DFT results

Q: What does HSE06, of the electrons alone, at long wavelengths give for Ca2(CN2)F2 [P-1]?
A: The birefringence is 0.307 and the refractive index is 1.664.

Task: estimate the r2SCAN+rVV10 result for hexagonal RbCl₅ [P6₃/mmc, no. 194].
Answer: total magnetic moment per atom 0.0 Bohr magnetons per atom

Task: estimate the r2SCAN+rVV10 result for As4Se5I2 [R-3m].
Answer: total magnetic moment per atom 0.0 Bohr magnetons per atom

Task: estimate the DFT (r2SCAN) result for B2 LaMg.
Answer: crystallographic density Dx 4.29 g/cm^3, ΔE vs. competing phases -11 meV/atom and density of states at the Fermi energy 1.05 per eV per atom

Task: estimate the an independent-particle absorption spectrum (r2SCAN, shifted to HSE06's gap) result for cristobalite-like boron phosphate (gap: HSE06, wavelength: 589, thickness: 500).
Answer: calculated absorption onset relative to the band gap 0.97 eV, refractive index n (λ = 589 nm) 1.58 and birefringence Δn at 589 nm 0.013
In the lab, it shows a refractive index of 1.597 (high-cristobalite type, at 589 nm, mean index) and a size of the birefringence of 0.0052 (at 1014 nm).

Q: What does DFT (r2SCAN) give for a (110) slab of cubic zinc telluride?
A: The surface energy σ is 0.3 J/m2.
Experiment gives it a surface energy of 0.56 J/m² ((110) face, fracture energy, fracture experiments).

Task: estimate the DFT (r2SCAN) result for tetragonal Th₂N₂I [I4/mmm, no. 139].
Answer: crystallographic density Dx 9.11 g/cm^3, ΔE vs. competing phases 86 meV/atom, E_coh 6.37 eV atom⁻¹ and density of states at the Fermi energy 0.08 per eV per atom

Task: estimate the HSE06 with spin-orbit coupling result for monoclinic La₂Bi₃Te₃I₉ [Cm, no. 8].
Answer: CBM spin splitting (HSE06) 152 meV, HSE06 k-linear spin-splitting coefficient at the CBM 1.95 eV Å, HSE06 Rashba fraction of the CBM spin texture 99 %, proportion of conduction band edge spin polarization along one axis, HSE06 hybrid functional 51 %, HSE06 overall share of conduction-band-edge spins along a single axis 51 % and valley splitting Δv of the valence band edge at the HSE06 level 0.000 meV

Q: What does r2SCAN+rVV10 give for monoclinic PdICl [P2₁/c, no. 14]?
A: The crystallographic density Dx is 5.49 g/cm^3, the ΔE vs. competing phases is 15 meV/atom and the E_coh is 2.88 eV atom⁻¹.

Task: estimate the DFT (r2SCAN) result for orthorhombic molybdenum trioxide [Ama2, no. 40].
Answer: cell volume per atom 13 Å³/atom
Measurements on MoO3 (Pnma) find a volume of 12.69 Å³/atom (diffraction).

Task: estimate the DFT (PBEsol) result for cubic LiYRh₄ [F4̄3m, no. 216].
Answer: total magnetic moment per atom 0.0 Bohr magnetons per atom

Task: estimate the DFT (r2SCAN) result for hexagonal Ti₈Nb₂Al₂Sn₃ [P6̄m2, no. 187] (remark: the magnetic order is undecided).
Answer: maximum atomic magnetic moment μ_max 0.38 Bohr magnetons, magnetization 0.02 T and modulus of the electron spin polarization P(EF) 16 %

Task: estimate the DFT (r2SCAN) result for rhombohedral Ti₃InH [R3̄m, no. 166].
Answer: formation enthalpy -0.3 eV atom⁻¹

Q: What does phonons alone in r2SCAN, at 300 K give for hexagonal YbInGa [P6₃mc, no. 186]?
A: The electron mean free path λ at 300 K (r2SCAN) is 24.5 nm.

Q: What does r2SCAN+rVV10 give for trigonal thorium dicarbide [P3₁21, no. 152]?
A: The crystallographic density Dx is 9.19 g/cm^3, the ΔE vs. competing phases is 19 meV/atom, the E_coh is 7.64 eV atom⁻¹ and the density of states at the Fermi energy is 0.37 per eV per atom.
In experiments on ThC2 (monoclinic, C2/c), the density is 9 g/cm³ (298 K) and the cohesive energy is 7.35 eV per atom (atomization energy from thermochemical data at 298 K).

Task: estimate the DFT (PBEsol) result for MoAlB MAB phase [Cmcm, no. 63] (wavelength: 250, thickness: 10).
Answer: smallest eigenvalue of the plasma frequency tensor 1.83 eV, principal plasma energy ratio ħω_p,mid/ħω_p,max 0.72, spectral reflectance at 250 nm 57 %, −ε1/ε2 at 250 nm 0.22, lightness in CIE L*a*b* colour space 75 and CIELAB a* -2

Task: estimate the hybrid DFT (HSE06) result for triclinic NaPb₃SbS₅ [P1, no. 1].
Answer: calculated energy gap 1.3 eV

Q: What does DFT (r2SCAN) give for CsPdTlAs2 [Imma]?
A: The cell volume per atom is 35 Å³/atom.

Task: estimate the DFT (r2SCAN) result for trigonal Pd₂AgH₂ [P3m1, no. 156].
Answer: formation enthalpy -0.1 eV atom⁻¹

Q: What does DFT (r2SCAN) give for hexagonal KMg₂F₅ [P6̄2m, no. 189]?
A: The formation enthalpy is -3.5 eV atom⁻¹.

Task: estimate the DFT (r2SCAN) result for trigonal Rb₃Cl₂F₅ [P3̄m1, no. 164].
Answer: cell volume per atom 25 Å³/atom

Task: estimate the r2SCAN+rVV10 result for anti-CdCl2-type Cs2O [R-3m].
Answer: cell volume per atom 32 Å³/atom
When it is measured, the volume is 33.10 Å³/atom (diffraction).

Task: estimate the DFT (r2SCAN) result for YGa2Si2 [P-3m1].
Answer: crystallographic density Dx 4.70 g/cm^3, ΔE vs. competing phases 117 meV/atom, E_coh 4.17 eV atom⁻¹ and density of states at the Fermi energy 0.25 per eV per atom

Task: estimate the DFT (r2SCAN) result for trigonal CsInMo₂O₈ [P3̄m1, no. 164].
Answer: formation enthalpy -2.2 eV atom⁻¹